Calculated properties

Within N12, TaSnSe2 (P-6m2) is found to have a V/N of 23 A^3/atom. La2Pt2O3N (Fmmm, no. 69) was studied in MACE-MPA-0 (machine-learned potential) (remark: doubtful: it relaxed to a cell whose proportions differ from the given one's by over 8%), where its V/N equals 15 A^3/atom. Within DFT (r2SCAN), Ba2ZrSnO6 (Fm-3m, no. 225) is found to have a V/N of 14 A^3/atom. Within GFN1-xTB (tight binding), ordered Sn0.25Si0.25Ge0.5 (P3m1, no. 156) is found to have a V/N of 26 A^3/atom. Within DFT-PBEsol, Sr3Al2P4 (C2/c, no. 15) is found to have a V/N of 24 A^3/atom. Within B3PW91, double perovskite Ba2YSbO6 (Fm-3m) is found to have a V/N of 15 A^3/atom. Au2AgZn (P4/mmm, no. 123) (at 16 GPa) was studied in WC, where its V/N equals 15 A^3/atom. Within DFT-PBEsol, AgInSnTe4 (I-4, no. 82) is found to have a V/N of 33 A^3/atom. Experiment gives unstrained TlSbF4 (P21/c) a volume of 18.04 Å³/atom (diffraction). Within hybrid DFT (HSE06), TlSbF4 (C2, no. 5) (+1% biaxial strain in the (001) plane) is found to have a V/N of 22 A^3/atom. As measured, unstrained PbTe (Fm-3m) has a volume of 33.36 Å³/atom (120 K, diffraction). rock salt PbTe (Fm-3m, no. 225) (+2.25% uniaxial strain along [110]) was studied in WC, where its V/N equals 34 A^3/atom. Within DFT (r2SCAN), CsLi2F3 (I4/mmm, no. 139) is found to have a V/N of 13 A^3/atom. Sc3RuAl3Sn2 (P-62m, no. 189) was studied in DFT (r2SCAN), where its V/N equals 20 A^3/atom. Within r2SCAN+SOC, Ag4CuGaAs (P4/mmm, no. 123) is found to have a V/N of 17 A^3/atom. Experiment gives unstrained TiPt3 (Pm-3m) a volume of 14.80 Å³/atom (diffraction). Within hybrid DFT (HSE06), L12 TiPt3 (-2% uniaxial strain along [111]) is found to have a V/N of 15 A^3/atom. As measured, BaAu2P4 (Fddd) has a volume of 22.54 Å³/atom (293 K, diffraction). Within DFT-PBEsol, BaAu2P4 (Fddd, no. 70) is found to have a V/N of 22 A^3/atom. Zr3SSe5 (P3m1, no. 156) (+1% biaxial strain in the (0001) plane) was studied in PET-OMat-S+D3(BJ) (machine-learned potential), where its V/N equals 24 A^3/atom. ordered Mg0.25Hg0.5Zn0.25Te (P-4m2, no. 115) was studied in DFT (r2SCAN), where its V/N equals 33 A^3/atom. Experiment gives unstrained GaSe (P63mc) a volume of 24.41 Å³/atom (diffraction). Within CHGNet 0.3.0+D3(BJ) (machine-learned potential), 4H-GaSe (+2% uniaxial strain along [11-20]) is found to have a V/N of 24 A^3/atom. Within GFN1-xTB (tight binding), ordered Si0.125Ge0.875 (P-4m2, no. 115) (-3% uniaxial strain along [110]) is found to have a V/N of 24 A^3/atom. Within hybrid DFT (HSE06), BaCoIrCu (Cm, no. 8) (remark: doubtful) is found to have a V/N of 22 A^3/atom. LaPdGe2Si (I4mm, no. 107) (-2% biaxial strain in the (100) plane) was studied in HISS, where its V/N equals 19 A^3/atom. Within WC, HfPtO4 (I4_1md, no. 109) is found to have a V/N of 12 A^3/atom. Experimentally, unstrained AlN (P63mc) has a volume of 10.43 Å³/atom (diffraction). Within PBEsol+D3, rock salt AlN (-1% biaxial strain in the (110) plane) is found to have a V/N of 8 A^3/atom. HfSi3CGe3 (R3m, no. 160) was studied in HSE12, where its V/N equals 20 A^3/atom.